{"formula": "Hg₃SeTe₂", "sg": "I4̄m2", "case": "sheared by +3.6% between the [100] and [001] axes", "xc": "DFT (LDA)", "ΔE vs. the undeformed cell [meV/atom]": 2.616, "shear component of the stress tensor [GPa]": 0.743}
{"formula": "Mg₂CdSe₃ (magnesium cadmium selenide)", "sg": "C2/m", "xc": "DFT-PBEsol", "V/N [Å³/atom]": 21.0}
{"formula": "S₂Se₂SnTi", "sg": "P3̄m1", "xc": "v2-sregTM", "remark": "doubtful: the gap is so narrow that the bands may be inverted", "reciprocal of the direction-averaged inverse hole effective mass [mₑ]": 0.198}
{"formula": "Hf3SiO", "sg": "Cmcm", "xc": "PET-MAD-S 1.6 (machine-learned potential)", "V/N [Å³/atom]": 15.8}
{"formula": "CdMnSe2", "sg": "R3m", "xc": "DFT-PBEsol", "remark": "not the ground state", "heat of formation [eV/atom]": -0.38}
{"formula": "InRhF₆ (indium rhodium fluoride)", "sg": "R3̄", "xc": "DFT-r2SCAN", "remark": "doubtful", "reciprocal of the direction-averaged inverse hole effective mass [mₑ]": 5.905}
{"formula": "AsBrTe", "sg": "C2/m", "case": "in the TeAsI lattice", "xc": "DFT (LDA)", "electron band mass [mₑ]": 0.27}
{"formula": "V3HfCN3", "sg": "P4/mmm", "case": "on the lattice of Ti3HfCN3", "xc": "DFT-PBEsol", "N(E) within ~0.2 eV of E_F [states/eV per atom]": 0.837, "DOS spin polarization near E_F [%]": 2.70, "maximum spin magnetic moment on a single atom [μB]": 0.925}
{"formula": "LaPt₂Zn₂ intermetallic", "sg": "P4/mmm", "xc": "DFT-PBEsol", "cell length a [Å]": 4.122, "cell length c [Å]": 5.628, "theoretical density [g/cm3]": 11.46, "mean NN distance [Å]": 2.676}
{"formula": "MoNb₂C (molybdenum niobium carbide)", "sg": "Cmcm", "xc": "PET-OMat-S (machine-learned potential)", "remark": "without LO-TO splitting", "maximum zone-center phonon frequency (no LO-TO splitting) [cm^-1]": 463}
{"formula": "Sn₂Ta₂O₇ (tin tantalum oxide)", "sg": "C2/m", "case": "ε_biax = +3% in the (001) plane, all other strains zero", "xc": "DFT-HSE06", "calculated minimum direct band gap [eV]": 3.152}
{"formula": "Ni₂AgCu₅ intermetallic", "sg": "C2/m", "xc": "EAM (force field)", "modulus of rigidity (Hill average) [GPa]": 26.58, "Hill-averaged Young's modulus [GPa]": 74.03, "Poisson's ratio (Hill)": 0.393, "speed of sound (longitudinal, polycrystalline) [km s⁻¹]": 4.082, "polycrystalline shear wave velocity [km s⁻¹]": 1.716, "Debye temperature Θ_D from the average sound velocity [K]": 249.1}
{"formula": "SrCaS₄ (strontium calcium sulfide)", "sg": "C2/m", "xc": "DFT-r2SCAN", "bulk modulus K [GPa]": 46}
{"formula": "Ni₂Ge (nickel germanide)", "sg": "P6̄2m", "case": "(0001)-plane biaxial strain: +2%", "xc": "rev-vdW-DF2", "N(E) within ~0.2 eV of E_F [states/eV per atom]": 0.450}
{"formula": "BaZn2As2", "sg": "P-3m1", "xc": "DFT-r2SCAN", "V/N [Å³/atom]": 24.1, "measured": "BaZn2As2 (Pnma): volume = 23.19 Å³/atom (diffraction)"}
{"formula": "Mg₆SeTe₅", "sg": "C2/m", "xc": "PBEsol+D3(BJ)", "calculated electronic band gap [eV]": 0.50}